First-principles data

chalcopyrite-type Sb2SnZn by GGA-PBEsol => cell volume per atom 31.0 Å³ per atom
V5Mo in P-3m1 by HSE (remark: doubtful: it relaxed to a cell whose proportions differ from the given one's by over 8%) => cell volume per atom 13.4 Å³ per atom
tetragonal CuFSSr in P4/nmm by GGA-PBEsol => calculated band-gap energy 1.64 eV [measured: band gap 3.1 eV]
monoclinic Au2Co2O6Te in C2/m, under biaxial strain of +4.5% in the (010) plane, other dimensions fixed by optB86b-vdW+SOC => magnetization M 0.54 μ_B/atom
monoclinic O8SiSn2Zn2 in C2/m by GGA-PBEsol => formation energy per atom -1.75 eV atom⁻¹
hexagonal FeS in P-6m2, pressurized to 3 GPa by r²SCAN (remark: not the ground state) => density of electronic states g(E) within roughly 0.2 eV on either side of the Fermi level 0.493 states/eV per atom, Fermi velocity averaged over the Fermi surface 2.547 10⁵ m/s, spin polarisation near the Fermi level -7.63 %, maximum site-projected spin moment 3.466 μ_B [measured: FeS (P-62c) at ambient pressure: ordered moment 3.21 μB (for Fe)]
orthorhombic Ag2GeO4Pb in I222 by HSE => cell volume per atom 15.0 Å³ per atom
rhombohedral COTe in R3m, pressurized to 1 GPa by HLE17 => directional harmonic mean hole mass ⟨1/m_h*⟩⁻¹ 1.751 m_e
TiMoRu2 in P4/mmm by WC => cell volume per atom 14.4 Å³ per atom
trigonal Ga4GeSe7 in P-3m1 by rev-vdW-DF2 => formation energy per atom -0.41 eV atom⁻¹
monoclinic C14H18Ag2Cl4N2 in C2/m by HSE06+D3 => calculated lowest direct bandgap 1.733 eV
Ta2NbWSe8 in Pmm2, +4.5% biaxial strain in the (010) plane by r²SCAN+rVV10 => distance from tantalum to the furthest atom in its first coordination sphere 2.650 Å, lattice strain Δd/d_0 of the (010) planes -1.742 %
cubic Cs2F6LiN in Fm-3m, pressurized to 6 GPa by GGA-PBEsol => cell volume per atom 13.3 Å³ per atom
monoclinic ordered Sn0.375Ge0.625S in Cm, 38% unlike-species pairs, Cm ordering by BLYP (remark: doubtful: it includes the strain energy of another functional's geometry) => formation energy per atom -0.28 eV atom⁻¹
monoclinic NbS5Ta in Pm by GGA-PBEsol => formation energy per atom -0.66 eV atom⁻¹
tetragonal In2Se4Zn in P-42m by HSE => calculated lowest direct bandgap 1.846 eV, directional harmonic mean hole mass ⟨1/m_h*⟩⁻¹ 0.356 m_e, arithmetic mean of the Voigt and Reuss shear moduli 20.92 GPa, VRH Young's modulus 52.88 GPa, elastic constant C11 54.96 GPa, elastic constant C12 30.38 GPa [measured: In2Se4Zn (phase not stated): smallest direct gap 2.0 eV]
tetragonal CoNi12Pt3 in P4/mmm by r²SCAN => magnetization M 0.75 μ_B/atom
orthorhombic Ge3O8Ru in Immm by GGA-PBEsol (remark: doubtful: the gap is so narrow that the bands may be crossed or inverted) => calculated band-gap energy 0.05 eV
rhombohedral IrRu6 in R-3m by PET-OMAD-S (machine-learned potential) => formation energy per atom 0.08 eV atom⁻¹
Fe2Ru9Cu in P4/mmm by rMS-RPBEl (remark: doubtful: it includes the strain energy of another functional's geometry) => formation energy per atom 0.22 eV atom⁻¹
cubic perovskite KNbO3, pressurized to 8 GPa by HSE => average electron effective mass 0.39 m_e
TiPt3Cu2 in Cmmm by GGA-PBEsol => bulk modulus B 230 GPa
tetragonal Hg2MgS2Se in I4mm by GGA-PBEsol => density of electronic states g(E) within roughly 0.2 eV on either side of the Fermi level 0.244 states/eV per atom
tetragonal CrFe4Pt18V in I4/mmm, (001) plane strained biaxially by -0.8% by GGA-PBEsol (remark: not the ground state) => unit-cell parameter a 5.417 Å, c-axis lattice parameter 23.38 Å, mass per unit volume 18.58 g/cc, ⟨d_NN⟩ 2.706 Å, d_min(Pt–first shell) 2.703 Å, distance from platinum to the furthest atom in its first coordination sphere 2.753 Å
Cs2FeBrF6 in I4/mmm, spins alternating (001) planes by N12-SX => calculated band-gap energy 2.48 eV
tetragonal GeLa2Lu2OSi in I4mm by GGA-PBEsol => calculated band-gap energy 0.00 eV
trigonal ordered Al0.75In0.25SF in P3m1 by HSE06+D3 => calculated lowest direct bandgap 4.781 eV, directional harmonic mean hole mass ⟨1/m_h*⟩⁻¹ 2.199 m_e, arithmetic mean of the Voigt and Reuss shear moduli 16.45 GPa, VRH Young's modulus 43.08 GPa, elastic constant C11 90.07 GPa, elastic constant C12 31.53 GPa
PbGeTe6 in P4/mmm by HSE => density of electronic states g(E) within roughly 0.2 eV on either side of the Fermi level 0.307 states/eV per atom
hexagonal Cd2N4NbW in P-6m2, pressurized to 2.5 GPa by PET-OMat-S (machine-learned potential) => cell volume per atom 11.7 Å³ per atom
triclinic C32H22CuN8O4S4 in P1, pressurized to 2 GPa by PBEsol+D3(BJ) => magnetization M 0.01 μ_B/atom
monoclinic PSb5Sc6 in C2/m by PET-MAD-S 1.6 (machine-learned potential) => formation energy per atom -1.20 eV atom⁻¹
tetragonal Ba2CuInO3S in P4/nmm by GGA-PBEsol => cell volume per atom 17.4 Å³ per atom